Computed values

Formula, Symmetry, Case, measured, Method, Result
fcc Ir, -, -, "density = 22420 kg/m³ (fcc, 290 K), a = 3.84 Å", GGA-PBEsol, crystallographic density Dx 22.70 g/cm3; mean distance to the closest neighbouring atom 2.709 Å; a-axis lattice constant 3.831 Å; average of the 12 shortest interatomic distances from the Ir site 2.709 Å
Ga2Al2P3As, P3m1, -, -, GGA-PBEsol, crystallographic density Dx 3.593 g/cm3; mean distance to the closest neighbouring atom 2.375 Å; a-axis lattice constant 3.881 Å; unit-cell parameter c 12.80 Å; average of the 4 shortest interatomic distances from the Ga site 2.371 Å
MoCu2Al intermetallic, F-43m, -, -, GGA-PBEsol, crystallographic density Dx 7.869 g/cm3; mean distance to the closest neighbouring atom 2.578 Å; a-axis lattice constant 5.954 Å; average of the 8 shortest interatomic distances from the Mo site 2.578 Å
rock-salt TiN, Fm-3m, -, "density = 5.4 g/cm³ (cubic (fcc)), a = 4.24 Å (rock salt, 300 K)", GGA-PBEsol, crystallographic density Dx 5.532 g/cm3; mean distance to the closest neighbouring atom 2.102 Å; a-axis lattice constant 4.204 Å; mean interatomic distance between nitrogen and its 6 nearest neighbouring atoms 2.102 Å
cesium rubidium bromide (CsRbBr2), P4/mmm, -, -, GGA-PBEsol, crystallographic density Dx 3.604 g/cm3; mean distance to the closest neighbouring atom 3.518 Å; mean interatomic distance between rubidium and its 6 nearest neighbouring atoms 3.519 Å; mean interatomic distance between cesium and its 6 nearest neighbouring atoms 3.519 Å
In2SbP, P-4m2, -, -, GGA-PBEsol, crystallographic density Dx 5.326 g/cm3; mean distance to the closest neighbouring atom 2.643 Å; mean interatomic distance between phosphorus and its 4 nearest neighbouring atoms 2.597 Å; mean interatomic distance between antimony and its 4 nearest neighbouring atoms 2.779 Å
fluorite-type GeO2, -, -, GeO2 (phase not stated): density = 4.25 g/cm³, GGA-PBEsol, crystallographic density Dx 6.380 g/cm3; mean distance to the closest neighbouring atom 2.068 Å; a-axis lattice constant 4.776 Å; shortest interatomic distance involving Ge 2.068 Å
Na4BrF3, Pm-3m, -, -, GGA-PBEsol, crystallographic density Dx 2.804 g/cm3; mean distance to the closest neighbouring atom 2.568 Å; a-axis lattice constant 5.136 Å; mean interatomic distance between fluorine and its 6 nearest neighbouring atoms 2.568 Å; mean interatomic distance between bromine and its 6 nearest neighbouring atoms 2.568 Å
titanium molybdenum silicide (TiMoSi), P3m1, -, -, GGA-PBEsol, crystallographic density Dx 6.128 g/cm3; mean distance to the closest neighbouring atom 2.533 Å; a-axis lattice constant 3.095 Å; unit-cell parameter c 5.616 Å; average of the 6 shortest interatomic distances from the Si site 2.555 Å
AgCuAl, P3m1, -, -, GGA-PBEsol, crystallographic density Dx 7.555 g/cm3; mean distance to the closest neighbouring atom 2.593 Å; a-axis lattice constant 2.811 Å; unit-cell parameter c 6.371 Å; average of the 12 shortest interatomic distances from the Ag site 2.778 Å
cubic TiH2, -, +1% biaxial strain parallel to (001), "unstrained TiH2 (fcc, Fm-3m): density = 3.75 g/cm³", r²SCAN, crystallographic density Dx 3.916 g/cm3; mean distance to the closest neighbouring atom 1.902 Å; min. H–1NN distance 1.902 Å; maximum first-shell H–neighbour separation r_max 1.902 Å; strain perpendicular to the (001) plane -2.946 %
AgIr intermetallic, P4/mmm, -, -, GGA-PBEsol, crystallographic density Dx 16.27 g/cm3; mean distance to the closest neighbouring atom 2.672 Å; mean interatomic distance between iridium and its 12 nearest neighbouring atoms 2.796 Å; mean interatomic distance between silver and its 12 nearest neighbouring atoms 2.796 Å
lithium aluminum germanide (LiAlGe), I41md, -, -, GGA-PBEsol, crystallographic density Dx 2.900 g/cm3; mean distance to the closest neighbouring atom 2.622 Å; a-axis lattice constant 4.060 Å; unit-cell parameter c 14.81 Å; average of the 12 shortest interatomic distances from the Li site 3.150 Å
K2S, Fm-3m, -, "density = 1.74 g/cm³, a = 7.39 Å (fluorite, X-ray diffraction)", GGA-PBEsol, crystallographic density Dx 1.870 g/cm3; mean distance to the closest neighbouring atom 3.168 Å; a-axis lattice constant 7.316 Å; average of the 8 shortest interatomic distances from the S site 3.168 Å
perovskite KTaO3, -, +1.5% biaxial strain parallel to (001), "unstrained KTaO3 (cubic perovskite, Pm-3m): density = 7.012 g/cm³", GGA-PBEsol, crystallographic density Dx 6.835 g/cm3; mean distance to the closest neighbouring atom 2.171 Å; min. Ta–1NN distance 1.985 Å; maximum first-shell Ta–neighbour separation r_max 2.025 Å; strain perpendicular to the (001) plane -0.494 %
calcium fluoride (CaF2), Fm-3m, -2% biaxial strain parallel to (001), "unstrained CaF2 (fluorite, Fm-3m): density = 3.2 g/cm³", GGA-PBEsol, crystallographic density Dx 3.341 g/cm3; mean distance to the closest neighbouring atom 2.328 Å; min. F–1NN distance 2.328 Å; maximum first-shell F–neighbour separation r_max 2.328 Å; strain perpendicular to the (001) plane 1.196 %
BP, P-6m2, -, "BP (cubic, F-43m): density = 2.97 g/cm³", rev-vdW-DF2, crystallographic density Dx 2.159 g/cm3; mean distance to the closest neighbouring atom 1.854 Å; a-axis lattice constant 3.212 Å; unit-cell parameter c 7.194 Å; average of the 3 shortest interatomic distances from the P site 1.854 Å